Calculated properties

When Ba2CoWO6 in Fm-3m (biaxially strained by +1.5% in the (001) plane) is calculated with DFT-PBE, the DOS within ~0.2 eV of EF is 0.444 states/eV per atom, the spin polarization P close to the Fermi level is -99.99 % and the maximum local spin moment is 2.568 μ_B. When unstrained Ba2CoWO6 (cubic double perovskite, rock-salt ordered, Fm-3m) is measured, the ordered moment is 2 μB (powder, for Co, 2 K, neutron diffraction). We ran SevenNet-0 (machine-learned potential) on ordered Cd0.5Zn0.5S0.5Se0.5 in P3m1 (biaxially strained by -1.2% in the (0001) plane) and found that its volume is 24.5 Å^3/atom. We ran HSE03 on AlB3N4 in Imm2 (at 3 GPa) and found that its calculated band gap Eg is 3.61 eV. When HfNb2N3 in I4/mmm (+2% axial strain in the [001] direction) is calculated with WC, the DOS within ~0.2 eV of EF is 0.363 states/eV per atom.